Simulation summary

| Crystal | Symmetry | experiment | Functional | Volume per atom [A^3/atom] |
|---|---|---|---|---|
| tetragonal SnRuF₈ | P4/mmm, #123 | - | r2SCAN meta-GGA | 13.1 |
| Sm2Rh3Ga | R-3m | - | r2SCAN meta-GGA | 18.2 |
| monoclinic Li₂MnSnS₄ | Pc, #7 | - | DFT (PBE) | 22.4 |
| β-CeZnPO | - | - | r²SCAN+rVV10 | 17.8 |
| rhombohedral AuScO₂ | R-3m, #166 | - | r²SCAN+rVV10 | 13.6 |
| LiAgVO4 | I212121 | - | r2SCAN meta-GGA | 11.5 |
| tetragonal Na₄OBr₂ | I4/mmm, #139 | volume = 21.77 Å³/atom (diffraction) | r2SCAN meta-GGA | 21.3 |
| monoclinic TlSiTe₂ | P2₁/c, #14 | - | r2SCAN meta-GGA | 36.7 |